Simulation summary

At the a learned potential, on a structure that the potential relaxed and DFT didn't level, Na3Er2Cl9 [R32] shows an equilibrium volume V_0 from ML force field relaxation only (no DFT relaxation) of 26.90 Å3/atom, an E_f (MLIP energy and geometry, not DFT-relaxed) of -2.397 eV/atom and a MLP-predicted formation energy with respect to competing phases for a structure relaxed by the MLP only, without DFT of 18 meV/atom.

At the r²SCAN level, orthorhombic silver indium sulfide shows an electronic dielectric permittivity ε_el (r2SCAN meta-GGA) of 6.44.

According to DD-r2SCANH with spin-orbit coupling, MgZnO2 [P3121, no. 152] has a bandgap difference (lowest direct − fundamental, DD-r2SCANH) of 0.51 eV.

According to r2SCAN+rVV10, HfBe [Pm-3m, no. 221] has a calculated band gap of 0.00 eV.

According to Quantum ESPRESSO (PBE, equivalent core), the H2N–Si–O–Si(NH)–OH surface dimer under +0.5% strain has a ΔE_B(Si 2p) of the left atom of 1.66 eV and a Si 2p CLS (right atom) of 2.05 eV.

At the HSE level, Na3AlBr6 [R-3] shows a calculated minimum vertical gap between the valence and conduction bands of 4.70 eV.

According to r2SCAN+rVV10, LiClO2 (lithium chlorite) [P42/ncm, no. 138] has a volume per atom of 13.7 Å3/atom. In the lab, it shows a volume of 14.35 Å³/atom (293 K, diffraction).

According to our DFT code (PBE), the HfN-gated stack (high-k: 1.8 nm HfO2, IL: 0.5 nm SiO2) with the O plane co-doped with 1 C and 2 N has a threshold voltage V_th of -0.0237 V, a log₁₀(J_gate) of -1.35 A/cm², a Q_ch/q of 13.9 10¹²/cm², an effective work function φ_eff of 4.17 eV and a work of separation W_sep of 7.98 J/m².

At the GGA-PBEsol level, MgCd3S3Te on GaIn3As4 at −1.15% strain, cation first shows a magnitude of the barrier-layer strain ε_b of 0.732 %.

According to HSE, TlAsSe2 [P21] has a calculated band gap of 1.61 eV.

At the r²SCAN level, tetragonal BiOCl [P4/nmm] shows a calculated minimum vertical gap between the valence and conduction bands of 3.43 eV. Experiment gives it a smallest direct gap of 3.5 eV (298 K, optical absorption).

At the BEEF-vdW level, K2ZrAs2 [P-3m1, no. 164] shows a magnetic moment per atom of 0.00 μB/atom.

At the r²SCAN level, ZrCu2 [I4/mmm, no. 139] shows a calculated band gap of 0.00 eV.

At the DD-r2SCANH with spin-orbit coupling level, CdI2-type germanium diiodide shows a calculated band gap of 2.66 eV. Experiment gives GeI2 (P-3m1) a band gap of 2.59 eV (optical measurement).

According to GGA-PBE, the (10-11) surface of YSi2 [P6/mmm] has a workfunction of 4.04 eV. As measured, YSi2 (phase not stated) has a work function of 3.48 eV (thermionic emission).

At the PET-MAD level, the (10-10) surface of CaRh3B2 [P6/mmm] shows a MLIP transition-state energy for N2 dissociation on MLIP-relaxed structures of 1.06 eV, an E_ads(N2, molecular) (MLIP energies and geometries) of -1.11 eV and a N2 dissociation final-state energy E_FS (adjacent fragments, ML potential energies and geometries) of -0.47 eV.